DFT results

Crystal & Space group & System & Functional & Remark & Result & lab value \\
\hline
GeSiTe3 & P-31m & - & DFT-r2SCAN & - & bulk modulus 22 GPa & - \\
orthorhombic GaTi2Ge3 & Amm2 & (110) surface & DFT-r2SCAN & - & work function 4.28 eV & - \\
orthorhombic Ni4SiB & Pnma & (114) surface & PET-MAD & - & adsorption energy of whole N2 by a learned potential, which relaxed the structures -0.71 eV & - \\
alpha-GaO2H & Pnma & - & DFT-r2SCAN & - & volume 8.2 Å³ per atom & volume = 8.19 Å³/atom (diffraction) \\
CuIn2PS2 & I-4m2 & - & a calculation of effective masses (r2SCAN on HSE06's structure, without spin-orbit coupling) & - & holes' distance to the next band at their edge 0.02 eV & - \\
α-Ta2C & P-3m1 & (0001) surface & DFT-r2SCAN & - & surface energy 3.13 J/m² & - \\
Li2HgSiO4 & I-42m & - & DFT-r2SCAN & - & energy of formation -2.13 eV per atom & - \\
Zr2NiAl3 & R-3m & (02-21) surface & RPBE & on (02−21), nearest to Zr & barrier to splitting gaseous N2 in RPBE 0.00 eV & - \\
hexagonal Al2Fe3Ge & P6_3/mmc & (10-10) surface & r2SCAN+rVV10 & - & surface energy 1.95 J/m² & - \\
orthorhombic BiGaLaSb & C222_1 & (150) surface & r2SCAN+rVV10 & - & surface energy 0.79 J/m² & - \\
orthorhombic Nb2TiC & Cmmm & (100) surface & r2SCAN+rVV10 & - & work function 4.44 eV & - \\
rhombohedral Ir3La & R-3m & - & DFT-r2SCAN & - & energy of formation -0.58 eV per atom & - \\